DFT results

Formula & Space group & Case & Method & Result & lab value \\
\hline
hcp Ag & P63/mmc & (0001) surface, 16.4 Å film & DFT-PBEsol & surface energy 1.0 J/m2 & Ag (Fm-3m): mean surface energy = 1.14 J/m² (crystal-vapour) \\
IrNi3Ge2Si2 & Pm & - & DFT (LDA) & density of states within about 0.4 eV of the Fermi level 0.325 states/eV per atom & - \\
Zn3SSeTe & P3m1 & neutral S vacancy, under +0.75% of biaxial strain in the (0001) plane (on the ordered crystal's own axes), 24-atom cell, from the pure elements & MACE-MPA-0 (machine-learned potential) & defect formation energy 3.3 eV & - \\
In₄TeSeS₂ & P3m1, no. 156 & neutral V_Te defect, 32-atom supercell, referenced to the pure elements & PBE+D3(BJ) & defect formation energy 1.3 eV & - \\
SiSeS & Ima2, no. 46 & - & PBE+D3(BJ) & density 3.034 g/cm³; mean distance to the nearest neighbour 2.198 Å; lattice constant a 5.672 Å; lattice constant b 5.574 Å; lattice constant c 9.632 Å; mean distance from Se to its 2 nearest neighbours 2.289 Å & SiSeS (phase not stated): density = 2.63 g/cm³ (orthorhombic, shock-synthesised) \\
WS₂ (tungsten disulfide) & P6₃/mmc, no. 194 & nanosheet, 2L & DFT-PBE & electron affinity 3.9 eV & WS2 (R3m): electron affinity = 3.62 eV (film, 1 layer, inverse photoemission with UPS) \\
TaWGeSi₃ & Amm2, no. 38 & - & SCAN & density of states within about 0.4 eV of the Fermi level 0.254 states/eV per atom & - \\
AlB3P2As2 & R3m & Ge substituting for As (3-fold site), 1 in 8 & DFT (LDA) & lattice constant a 3.382 Å; lattice constant c 34.45 Å; mean distance from the doped site to its 3 nearest neighbours 2.057 Å; change in volume per atom -0.713 % & - \\